First-principles data

DFT-HSE06 gives Ag2RbSbS4 [P3221] (r2SCAN+rVV10 optimized structure) a calculated least direct gap of 1.85 eV. revPBE+D3 predicts that fluorite-type Ga2Au has a formation energy of -0.2 eV/atom. As measured, ScIr2 (Fd-3m) has a = 7.348 Å (C15). vdW-DF-cx gives C15 ScIr2 [Fd-3m] a lattice constant a of 7.336 Å. Experiment gives Bi12GeO20 (I23) a refractive index of 2.55 (body-centred cubic, at 510 nm, 298 K). r²SCAN+D3 predicts that sillenite-type Bi12GeO20 (remark: of the electrons alone, at long wavelengths) has a refractive index of 2.40 and a birefringence of 0.000. As measured, TlMnCl3 (Pm-3m) has a = 5.02 Å (G0, cubic perovskite, 330 K). DFT-HSE06 gives cubic perovskite TlMnCl3 [Pm-3m] a lattice constant a of 5.052 Å. DFT-HSE06 predicts that Tl2Hg3S4 [C2/c] (on the r2SCAN+rVV10 structure) has a calculated least direct gap of 2.38 eV. DFT-PBEsol predicts that ZrSeS [P3m1] has a lattice constant a of 3.679 Å and a lattice constant c of 6.024 Å. revTPSS gives Ni2In-type GaPtMn a spin moment of Mn of 3.58 μB. RPBE gives delafossite copper indium oxide (remark: the highest polar mode's) a TO phonon at Γ of 554 cm⁻¹. When IrS2 (Pnma) is measured, the cohesive energy is 4.77 eV per atom. r²SCAN+rVV10 predicts that iridium(IV) sulfide [Pnma] has a cohesive energy of 5.11 eV per atom. Measurements on Cu3SbSe4 (I-42m) find a = 5.654 Å. LAK gives famatinite-type Cu3SbSe4 a lattice constant a of 5.775 Å and a lattice constant c of 11.538 Å. In experiments on Sn4As3 (R3m), the highest zone-centre phonon is 178 cm⁻¹ (single crystal, polarized Raman). HSE06+D3 gives Sn4As3 [R-3m] (remark: without LO-TO splitting) a highest zone-center phonon of 181 cm-1. Measurements on AgInO2 (R-3m) find a = 3.276, c = 18.875 Å (3-layer polytype, powder X-ray diffraction). B3LYP gives 3R-silver indium oxide a lattice constant a of 3.338 Å and a lattice constant c of 19.066 Å. Experiment gives WNa3O4Cl (P4/nmm) a = 7.518, c = 5.36 Å (293 K, diffraction). B3LYP predicts that WNa3O4Cl [P4/nmm] has a lattice constant a of 7.565 Å and a lattice constant c of 5.389 Å. r²SCAN+D3 predicts that elpasolite cesium sodium iron chloride has a formation energy of -1.9 eV/atom. When SmNbO4 (C2/c) is measured, b = 11.18 Å (powder XRD, on the paper's own axes). r²SCAN0 gives SmNbO4 [C2/c] a lattice constant a of 7.143 Å, a lattice constant b of 11.133 Å, a lattice constant c of 5.112 Å and a cell angle β of 131.27 degrees. In experiments on HfB2 (P6/mmm), the formation enthalpy is -1.14 eV/atom (298 K). SCAN gives AlB2-type hafnium diboride a formation energy of -1.0 eV/atom. Experiment gives CsO2 (I4/mmm) a = 4.477, c = 7.35 Å (diffraction). r²SCAN+D4 gives tetragonal caesium superoxide a lattice constant a of 4.389 Å and a lattice constant c of 7.399 Å. As measured, WCoBa2O6 (Fm-3m) has an ordered moment of 2 μB (cubic double perovskite, rock-salt ordered, powder, for Co, 2 K, neutron diffraction). DFT-HSE06 gives double perovskite WCoBa2O6 a spin moment of Co of 2.67 μB. Experimentally, TiC (Fm-3m) has a bulk modulus of 242 GPa (NaCl structure, from elastic constants). PET-OMAD, Reuss's bound at 300 K, on a structure that the potential relaxed and DFT didn't gives rock-salt titanium monocarbide [Fm-3m] a bulk modulus of 246 GPa. Experimentally, ZrV2 (Fd-3m) has a = 7.44 Å (hydrogen-free compound). SCAN predicts that C15 ZrV2 [Fd-3m] has a lattice constant a of 7.395 Å. Experimentally, Sn4Ni3 (C2/m) has a formation enthalpy of -168 kJ/mol. PBE0 gives Sn4Ni3 [C2/m] a formation energy of -0.3 eV/atom. In experiments on EuTe (Fm-3m), the zone-centre TO phonon is 111.7 cm⁻¹ (2 K, IR measurements). BEEF-vdW gives rock-salt europium(II) telluride a TO phonon at Γ of 97.9 cm⁻¹. When In (I4/mmm) is measured, the shear modulus is 3.63 GPa (A6 (tetragonal)), the Young's modulus is 10.8 GPa (annealed), the Poisson's ratio is 0.45 (298 K), the C11 is 44.5 GPa (single crystal, 293 K), the C12 is 39.5 GPa (single crystal, 293 K) and the C13 is 41.51 GPa (tetragonal, single crystal, 300 K, adiabatic). AM05 predicts that In [I4/mmm] has an isotropic shear modulus of 8.82 GPa, an isotropic Young's modulus of 24.8 GPa, an isotropic Poisson's ratio of 0.405, an elastic constant C11 of 66.5 GPa, an elastic constant C12 of 27.1 GPa and an elastic constant C13 of 38.6 GPa. DFT-HSE06 predicts that barium nickel tetrafluoride [Cmc21] (at the r2SCAN geometry) (remark: on the structure from r²SCAN) has an electronic permittivity of 2.40. revPBE gives Ag5CsTe3 [P42/mnm] a calculated band gap of 0.2 eV. In experiments on AlTa4C3 (P63/mmc), the volume is 12.64 Å³/atom (293 K, diffraction). DFT (LDA) predicts that AlTa4C3 [P63/mmc] has a volume of 12 Å³/atom. As measured, ZnF2 (P42/mnm) has a bulk modulus of 105.2 GPa (adiabatic). OFR2 predicts that rutile zinc difluoride has a bulk modulus of 116 GPa. As measured, NbI5 (P-1) has a = 7.591, b = 10.322, c = 6.977 Å (X-ray diffraction, on the paper's own axes). r²SCAN0 predicts that niobium(V) iodide [P-1] has a lattice constant a of 7.272 Å, a lattice constant b of 7.860 Å, a lattice constant c of 10.589 Å, a cell angle α of 109.28 degrees, a cell angle β of 91.23 degrees and a cell angle γ of 115.93 degrees. In the lab, HgSe (F-43m) shows a bulk modulus of 51.7 GPa (zincblende). r²SCAN+rVV10 predicts that zinc-blende mercuric selenide [F-43m] has a bulk modulus of 53 GPa. When PdGa (P213) is measured, the formation enthalpy is -143.2 kJ/mol (powder, direct synthesis calorimetry). PBE+D3 gives PdGa [P213] a formation energy of -0.7 eV/atom. When SbSI (Pnma) is measured, the volume is 29.49 Å³/atom (diffraction). DFT-r2SCAN predicts that paraelectric antimony sulfide iodide [Pnma] has a volume of 32 Å³/atom.